crystal; symmetry; system; functional; volume [Å³ per atom]; experimental value
Ge5S2Se3; R-3m; -; SevenNet-0 (machine-learned potential); 22.0; -
Mg6TiO8; Fm-3m; uniaxially strained by +0.75% along [001]; r2SCAN+rVV10; 9.9; -
SiS2; Pna2_1; +0.75% equibiaxial strain in (001); PET-OMAD-S (machine-learned potential); 21.9; unstrained SiS2 (I-42d): volume = 21.34 Å³/atom (diffraction)
Sc2Zr2FeRuCo2; I4mm; +2.4% equibiaxial strain in (001); PET-OMat-S (machine-learned potential); 16.7; -
NbV2SiC4; P3m1; -; PET-OMAD-S (machine-learned potential); 11.7; -
NaScO2; I4_1/amd; -; LAK; 11.5; NaScO2 (R-3m): volume = 11.77 Å³/atom (diffraction)
Ba2ZrPbO6; Fm-3m; -0.5% uniaxial strain along [111]; PET-MAD-S 1.6 (machine-learned potential); 15.3; -
Ca3AsF3; P2_1/m; -; SevenNet-0 (machine-learned potential); 22.1; -
YPdP; P6_3/mmc; +1% equibiaxial strain in (0001); PET-OMat-S (machine-learned potential); 19.2; -
Ta2NbPtS8; Pmm2; -; r2SCAN+rVV10; 19.7; -
InPS4; I-4; uniaxially strained by +1.5% along [001]; GGA-PBEsol; 23.8; unstrained InPS4 (I-4): volume = 23.87 Å³/atom (diffraction)
LiSi2P3; Imm2; -; SevenNet-l3i5 (machine-learned potential); 19.1; -